Relaxed structures from a DFT study of interstitial Fe in WSe2 (P63/mmc)

They can include metastable forms and reference structures, such as a clean host or a free molecule. Learned potentials proposed many of the starting structures, and made any amorphous part.

A periodic cell (FeSe36W18, charge -2), relaxed in DD-RSH-CAM with forces of up to 0.12 eV/Å left:
55
Lattice="9.9001 0 0 4.95 8.5737 0 0 0 13.1509" pbc="T T T"
Fe 3.285 1.918 0.583
Se 1.564 0.911 1.576
Se 5.028 0.911 1.587
Se 9.904 3.807 1.648
Se 3.304 3.913 1.575
Se 8.249 6.663 1.65
Se 8.241 0.962 1.679
Se 6.605 3.808 1.658
Se 4.96 6.66 1.675
Se 11.546 6.667 1.673
W 3.303 1.928 3.277
W 6.598 1.923 3.319
W 9.893 1.917 3.31
W 11.535 4.747 3.308
W 4.965 4.753 3.316
W 8.251 4.757 3.299
W 6.614 7.609 3.312
W 9.874 7.601 3.31
W 13.2 7.615 3.3
Se 8.25 0.947 4.946
Se 1.681 0.972 4.924
Se 4.926 0.959 4.926
Se 3.299 3.802 4.933
Se 9.896 3.808 4.949
Se 4.958 6.673 4.944
Se 8.243 6.661 4.946
Se 11.544 6.665 4.935
Se 6.612 3.816 4.952
Se 3.299 1.906 8.228
Se 6.606 1.905 8.204
Se 9.891 1.905 8.205
Se 4.963 4.763 8.206
Se 8.255 4.764 8.239
Se 11.54 4.761 8.205
Se 6.595 7.609 8.202
Se 9.907 7.612 8.212
Se 13.197 7.617 8.228
W 1.624 0.936 9.836
W 4.981 0.947 9.843
W 3.301 3.845 9.846
W 8.248 0.965 9.858
W 6.596 3.796 9.857
W 9.923 3.796 9.864
W 4.963 6.667 9.858
W 8.249 6.697 9.86
W 11.544 6.655 9.854
Se 3.292 1.918 11.474
Se 6.587 1.901 11.512
Se 9.91 1.892 11.511
Se 4.946 4.756 11.504
Se 8.251 4.764 11.488
Se 11.557 4.757 11.512
Se 6.596 7.633 11.506
Se 9.906 7.628 11.501
Se 13.194 7.618 11.492

A periodic cell (FeSe36W18, charge +4), relaxed in DD-RSH-CAM with forces of up to 0.13 eV/Å left:
55
Lattice="9.9001 0 0 4.95 8.5737 0 0 0 13.1509" pbc="T T T"
Fe 3.313 1.921 0.439
Se 1.572 0.906 1.793
Se 5.023 0.899 1.8
Se 8.252 0.954 1.77
Se 6.615 3.817 1.759
Se 9.895 3.817 1.757
Se 3.292 3.904 1.808
Se 4.953 6.667 1.769
Se 8.254 6.657 1.756
Se 11.552 6.668 1.761
W 3.293 1.899 3.4
W 6.614 1.921 3.411
W 9.876 1.921 3.415
W 4.974 4.767 3.414
W 8.249 4.761 3.401
W 11.514 4.775 3.419
W 6.603 7.589 3.415
W 9.894 7.584 3.416
W 13.193 7.616 3.411
Se 1.651 0.955 5.023
Se 4.953 0.955 5.02
Se 8.249 0.958 5.042
Se 3.301 3.816 5.021
Se 6.616 3.821 5.045
Se 4.951 6.67 5.044
Se 8.251 6.662 5.049
Se 9.889 3.819 5.05
Se 11.552 6.674 5.05
Se 3.298 1.903 8.139
Se 6.619 1.905 8.114
Se 9.88 1.902 8.119
Se 4.965 4.775 8.116
Se 8.247 4.76 8.147
Se 11.529 4.772 8.114
Se 6.588 7.6 8.118
Se 9.903 7.595 8.111
Se 13.195 7.617 8.146
W 1.612 0.929 9.722
W 5.004 0.925 9.715
W 3.306 3.875 9.716
W 8.255 0.964 9.756
W 6.598 3.806 9.751
W 9.913 3.806 9.751
W 4.958 6.669 9.756
W 8.255 6.687 9.75
W 11.544 6.665 9.753
Se 3.309 1.909 11.231
Se 6.597 1.899 11.392
Se 9.899 1.899 11.393
Se 4.947 4.764 11.392
Se 8.248 4.762 11.384
Se 11.547 4.765 11.394
Se 6.594 7.622 11.392
Se 9.902 7.62 11.393
Se 13.193 7.619 11.394
